Computed values

When Ag2ScF5 [Immm] (at 1.5 GPa) is calculated with HSE, the theoretical energy band gap is 3.47 eV. When ordered IrSn0.5Ge0.5Se4 [P-1, no. 2] is calculated with rVV10, the bulk modulus K is 46 GPa. We ran PET-MAD-S 1.6+D3(BJ) (machine-learned potential) on Li3N [Pm-3m] (-1.5% uniaxial strain along [001]) and found that its cell volume per atom is 13.9 Å^3/atom. Experimentally, unstrained Li3N (P6/mmm) has a volume of 11.36 Å³/atom (diffraction). When CsAgPo [P4/nmm, no. 129] (biaxial ε∥ = +1%, (001) plane) is calculated with r²SCAN, the strain energy Es is 0.601 meV/atom and the average of the two in-plane principal stresses (tension taken as positive) is 0.272 GPa. When MgPb2SnTeS3 [Pm] is calculated with r²SCAN+rVV10, the cell volume per atom is 26.2 Å^3/atom. We ran AM05+SOC on Al5P2AsBi2 [I-4m2, no. 119] (remark: doubtful: it includes the strain energy of another functional's geometry) and found that its enthalpy of formation is -0.14 eV atom⁻¹. We ran r²SCAN on fergusonite lutetium tantalate [C2/c, no. 15] and found that its Debye temperature (elastic) is 416.2 K. When ZrSe5 [Cmcm] (-1.6% uniaxial strain along [001]) is calculated with PET-OMAD-S+D3(BJ) (machine-learned potential), the minimum optical phonon frequency ω_min at the Γ point (imaginary modes negative) is 31.73 cm-1.